Computed values

Within WC, Li2 Pt1 (P6/mmm) is found to have a bulk modulus of 75 GPa.
Within LDA, Al2 As2 Bi1 In1 (P3m1) is found to have a bulk modulus of 54 GPa.
Within CHGNet 0.3.0 (machine-learned potential), CaPd5 (P6/mmm) is found to have a bulk modulus of 104 GPa.
Within PET-OMAD-S (machine-learned potential), N2 Si1 Zn1 (R3m) is found to have a bulk modulus of 181 GPa.
Fe4CoPtNi4 (Pm) was studied in MACE-MPA-0 (machine-learned potential), where its bulk modulus equals 183 GPa.
In4 N1 P2 Sb1 (Cm) was studied in PET-MAD-S 1.6 (machine-learned potential), where its bulk modulus equals 68 GPa.
Within SevenNet-l3i5 (machine-learned potential), SnGePbSiO8 (Imm2) is found to have a bulk modulus of 178 GPa.
As1 Ga6 P4 Sb1 (Cm) was studied in GFN1-xTB (tight binding), where its bulk modulus equals 65 GPa.
Within SevenNet-l3i5 (machine-learned potential), Ba2SnRuO6 (P4/mmm) is found to have a bulk modulus of 146 GPa.
LuGaO3 (R3c) was studied in PBE, where its bulk modulus equals 139 GPa.
Ga2 In1 P2 Sb1 (P3m1) was studied in PBE, where its bulk modulus equals 57 GPa.
ordered AlP$_{0.2}$As$_{0.8}$ (I$\bar{4}$m2) was studied in MACE-MPA-0 (machine-learned potential), where its bulk modulus equals 87 GPa.
Ir2 Ni1 Pt1 Si4 (Pm) was studied in PET-OMat-S (machine-learned potential), where its bulk modulus equals 192 GPa.
Within PET-OMat-S (machine-learned potential), FeCoMn2 (F-43m) is found to have a bulk modulus of 173 GPa.
cubic MnZrF6 (Fm-3m) was studied in PBE, where its bulk modulus equals 70 GPa.
Within PBE, vacancy-ordered double perovskite Cs$_{2}$SnCl$_{6}$ is found to have a bulk modulus of 9 GPa.
YNbSi4 (I4/mmm) was studied in MACE-MPA-0 (machine-learned potential), where its bulk modulus equals 90 GPa.
Within MACE-MPA-0 (machine-learned potential), ordered PdNiGe$_{0.5}$Si$_{1.5}$ (Pm) is found to have a bulk modulus of 150 GPa.
Within LDA, Al3 As1 P1 Sb1 (P3m1) is found to have a bulk modulus of 70 GPa.
InGaS2 (R3m) was studied in PBE+D3, where its bulk modulus equals 31 GPa.
Within SevenNet-0 (machine-learned potential), MgZnGe2O6 (R3) (on the lattice of MgZnSn2O6) is found to have a bulk modulus of 62 GPa.
Experimentally, InAs (F-43m) has a bulk modulus of 58 GPa. wurtzite InAs (P63mc) was studied in LDA, where its bulk modulus equals 61 GPa.
B4 In1 Sb5 (R3m) was studied in PET-OMAD-S (machine-learned potential), where its bulk modulus equals 68 GPa.
Cr3MnAs4 (P2/m) was studied in MACE-MPA-0 (machine-learned potential), where its bulk modulus equals 78 GPa.